| crystal | space group | case | functional | remark | result | lab value |
|---|---|---|---|---|---|---|
| O<sub>8</sub>SiSnTi<sub>2</sub> | Cmm2 | - | PBEsol | - | E<sub>f</sub> -2.61 eV per atom | - |
| Mo<sub>5</sub>N<sub>8</sub>W<sub>3</sub> | Cm | biaxially strained by +3% in the (001) plane, cell otherwise fixed | PBE | - | average nearest-neighbor distance 2.184 angstrom; shortest W nearest-neighbour distance 2.153 angstrom; longest W–neighbour distance in the first coordination sphere 2.292 angstrom | - |
| BFe<sub>2</sub>Ni | I-4 | +1.5% biaxial strain parallel to (001) | PBEsol | - | out-of-plane strain normal to (001) -0.976 % | - |
| AlLa<sub>2</sub>O<sub>6</sub>Y | P3m1 | keeping the La<sub>2</sub>YScO<sub>6</sub> lattice | r2SCAN+rVV10 | - | calculated E<sub>g</sub> 3.12 eV | - |
| Cu<sub>2</sub>LiNi | P4/mmm | - | r2SCAN | - | E<sub>f</sub> 0.03 eV per atom | - |
| As<sub>6</sub>Cd<sub>2</sub>Ni<sub>3</sub>Si<sub>3</sub> | I-43m | - | PBE | - | a 10.18 angstrom | - |
| CoSb<sub>3</sub> | Im-3 | - | PW91 | - | calculated min. direct gap 0.153 eV | band gap 0.23 eV (skutterudite) |
| hexagonal diamond Si | - | - | PBEsol | - | cell volume per atom 20.0 Å3/atom | Si (Fd-3m): volume 20.02 Å³/atom (300 K, diffraction) |
| GaInO<sub>6</sub>Sc<sub>2</sub> | P-3m1 | uniaxial [0001] strain of +1.5%, laterally clamped | PBE | without LO-TO splitting | highest Γ-point phonon frequency 623 cm-1 | - |
| anatase-type O<sub>2</sub>Sn | - | -1.2% biaxial strain parallel to (001) | HSE06@PBE | - | calculated min. direct gap 3.761 eV | unstrained O2Sn (rutile, P42/mnm): band gap 3.7 eV (0 K) |
| CaCu<sub>3</sub>Zn<sub>2</sub> | Cmmm | -3% strain applied along the [100] axis | r2SCAN | - | longest Ca–neighbour distance in the first coordination sphere 3.287 angstrom; average lateral strain 0.884 % | - |
| T′-CuLa<sub>2</sub>O<sub>4</sub> | - | +1.2% strain applied along the [110] axis | PET-OMat-S (machine-learned potential) | - | energy difference ΔE with respect to the unstrained lattice 1.518 meV atom⁻¹; tension-positive uniaxial stress 2.786 GPa | - |
| Ba<sub>3</sub>O<sub>9</sub>SnTi<sub>2</sub> | Cmmm | - | r2SCAN+D3(BJ)-ATM | doubtful | hole effective mass (harmonic mean over directions) 1.236 m_0 | - |
| MgO<sub>4</sub>Zn<sub>3</sub> | P3m1 | - | PBE | - | conduction-band effective mass 0.20 m_0 | - |
| MoTe<sub>4</sub>W | - | free-standing 2D crystal, under an in-plane biaxial strain of +2% | PBE | - | ionization potential 4.81 eV | - |
| GeSiO4 | Cmmm | +3% uniaxial strain along [010] | PBE | - | lowest optical-branch frequency at the BZ center (negative for an imaginary mode) 183.7 cm-1; one-third of the trace of the high-frequency dielectric tensor 4.008 | - |
| Ta3Nb3CN5 | P4mm | - | AM05 | - | DOS near E<sub>F</sub> (about ±0.4 eV) 0.395 states/eV per atom | - |
| Pb2HfTiO6 | P4/mmm | on the lattice of Pb2HfZrO6 | PBEsol | - | average nearest-neighbor distance 2.188 angstrom; average distance from the Ti site to its 6 nearest neighbors 2.031 angstrom | - |
| HfPtS<sub>2</sub>Se<sub>2</sub> | P2/m | - | PBE+D3(BJ) | doubtful | conduction-band effective mass 0.46 m_0 | - |
| antiperovskite CGaMn<sub>3</sub> | Pm-3m | keeping the Mn<sub>3</sub>GaN lattice | PBEsol | - | total magnetic moment per atom 0.77 μ_B/atom | unstrained CGaMn3 (cubic perovskite, Pm-3m): saturation moment per atom 0.852 μB (ferromagnetic cubic phase) |
| N<sub>6</sub>NbTa<sub>5</sub> | R3 | at p = 6 GPa | PBE | - | DOS near E<sub>F</sub> (about ±0.4 eV) 0.246 states/eV per atom | - |
| GeNi<sub>2</sub>Si | Pmn2<sub>1</sub> | keeping the Pd<sub>2</sub>GeSi lattice | LDA | - | DOS near E<sub>F</sub> (about ±0.2 eV) 0.418 states/eV per atom | - |
| AlCl3 | C2/m | -2% biaxial strain in the (001) plane | PBEsol+D3 | - | energy difference ΔE with respect to the unstrained lattice 6.931 meV atom⁻¹; average in-plane stress (tensile positive) -2.233 GPa | - |
| MoReS<sub>4</sub> | - | free-standing 2D crystal, keeping the MoReSe<sub>4</sub> lattice | PBEsol | - | workfunction 4.44 eV | - |
| Se<sub>2</sub>Zr | Fm-3m | - | rev-vdW-DF2 | - | cell volume per atom 23.6 Å3/atom | - |
| GaIn<sub>2</sub>N<sub>3</sub> | Cm | - | PET-OMAD-S (machine-learned potential) | - | cell volume per atom 14.1 Å3/atom | - |
| CSi<sub>5</sub> | I-4m2 | uniaxial [001] strain of +2%, laterally clamped | revTPSS | - | DOS near E<sub>F</sub> (about ±0.2 eV) 0.058 states/eV per atom | - |
| AgI | F-43m | started as I-4m2 | GFN1-xTB (tight binding) | - | total energy per atom referenced to the wurtzite (B4) structure -1.59 meV atom⁻¹ | - |
| HfSe<sub>8</sub>Sn<sub>3</sub> | I-42m | - | r2SCAN | - | E<sub>f</sub> -0.48 eV per atom | - |
| 1T-PtS<sub>2</sub> | - | - | GW (G₀W₀@LDA) | - | calculated E<sub>g</sub> 0.79 eV | band gap 0.95 eV (layer-type structure) |
| GaAl4BN6 | Cm | at 3 GPa | PBE | - | hole effective mass (harmonic mean over directions) 0.807 m_0 | - |
| GeO<sub>6</sub>Si<sub>2</sub> | C222 | +2.25% biaxial strain parallel to (001) | PBEsol | doubtful | hole effective mass (harmonic mean over directions) 2.829 m_0; energy difference ΔE with respect to the unstrained lattice 5.017 meV atom⁻¹ | - |